First-principles data

Calculations on MgHfO<sub>3</sub> in R32, no. 155 with DFT (PBEsol) yield a CBM effective mass of 1.01 m_e. Calculations on ScZr<sub>4</sub>Cu in P4/mmm, no. 123 with DFT (PBEsol) yield a volume of 20.6 Å3/atom. Calculations on tetragonal YC<sub>2</sub> (-2% biaxial strain in the (001) plane) with HISS yield a theoretical band gap of 0.00 eV. Experiment gives unstrained YC2 (I4/mmm) a band gap of 0 eV (a metal, no gap). Calculations on W2Mo2S7Se in P3m1 with rVV10 (remark: without LO-TO splitting) yield a highest Γ-point phonon frequency of 442 cm⁻¹. Calculations on ZnO in P42/mnm (+1.6% uniaxial strain along [001]) with r2SCAN meta-GGA yield a mean lateral strain ε<sub>lat</sub> of -0.747 %. Calculations on KAlS2 in I-42d (on the lattice of KAlSe2) with r2SCAN meta-GGA yield a min. optical phonon freq. at Γ (imag. as negative) of 34.46 cm⁻¹, a mean high-frequency relative permittivity of 3.581, an orientationally averaged refractive index in the long-wavelength limit of 1.892 and a birefringence (n<sub>e</sub> − n<sub>o</sub>) of -0.055. Calculations on BiTeS<sub>2</sub> in C2, no. 5 with optB86b-vdW yield a CBM effective mass of 0.33 m_e. Calculations on In<sub>6</sub>PAs<sub>4</sub>Sb in P3m1, no. 156 with PET-OMat-S (machine-learned potential) yield a volume of 30.2 Å3/atom.